Crystal, Space group, System, Method, Remark, Result, experiment
Sr3Ga3Ge2TaO14, P321, -, HSE06, -, theoretical max. energy gap near E_F 5.377 eV; theoretical HOMO-LUMO gap 5.377 eV, -
wolframite-type MgMoO4, P2/c, -, BLYP, -, theoretical max. energy gap near E_F 2.435 eV; theoretical HOMO-LUMO gap 2.435 eV, "MgMoO4 (C2/m): band gap = 4.97 eV (single crystal, optical absorption edge)"
beryllia (BeO), Pm-3n, "nitrogen substitutional on oxygen, substituted fraction x = 1/24", PBEsol, -, theoretical max. energy gap near E_F 3.280 eV; theoretical HOMO-LUMO gap 0.657 eV, undoped BeO (P63mc): band gap = 10.6 eV
Ba2OFAt, C2/m, "sodium substitutional on barium (5-fold site), substituted fraction x = 1/12", HSE06, -, theoretical max. energy gap near E_F 2.566 eV; theoretical HOMO-LUMO gap 1.325 eV; net spin magnetisation per cell 1 μ_B; maximum atom-resolved spin moment 0.511 μ_B, -
EuMoO4Cl, C2/m, -, r²SCAN, -, theoretical max. energy gap near E_F 2.766 eV; theoretical HOMO-LUMO gap 0.381 eV, -
Pb6SSe3Te2, Pmm2, -, GW (G0W0 from r²SCAN), -, theoretical max. energy gap near E_F 0.649 eV; theoretical HOMO-LUMO gap 0.649 eV, -
CaV2O5, Pmmn, "aluminum substitutional on vanadium, substituted fraction x = 1/8", HSE06, doubtful, theoretical max. energy gap near E_F 2.414 eV, -
Hg4Zn12SeS15, Cm, -, HSE06, -, theoretical max. energy gap near E_F 2.166 eV; theoretical HOMO-LUMO gap 2.166 eV, -
BaCa3Se4, P63/mmc, "neutral calcium self-interstitial, supercell of 48 atoms", HSE06, "doubtful: the moment doesn't fit the electron count, so bands are partly filled on this k-mesh", theoretical max. energy gap near E_F 1.550 eV; theoretical HOMO-LUMO gap 0.000 eV; net spin magnetisation per cell 1.5 μ_B; maximum atom-resolved spin moment 0.078 μ_B, -
Sc5AlN6, Pmmm, "neutral vacant scandium site (site 1 of 3), supercell of 48 atoms", HSE06, "doubtful: the run may have ended in a false, metastable or unconverged electronic or spin state", theoretical max. energy gap near E_F 1.443 eV; net spin magnetisation per cell 0.250 μ_B; maximum atom-resolved spin moment 0.020 μ_B, -
Pb2As3O6Br, P21/m, "Cl substituting for Br, 1 in 4", r²SCAN, -, theoretical max. energy gap near E_F 3.716 eV; theoretical HOMO-LUMO gap 3.716 eV, -
AgNCO, P21/m, "selenium substitutional on nitrogen, substituted fraction x = 1/12", RS-DDH, -, theoretical max. energy gap near E_F 2.595 eV; theoretical HOMO-LUMO gap 2.386 eV; net spin magnetisation per cell 1 μ_B; maximum atom-resolved spin moment 0.207 μ_B, -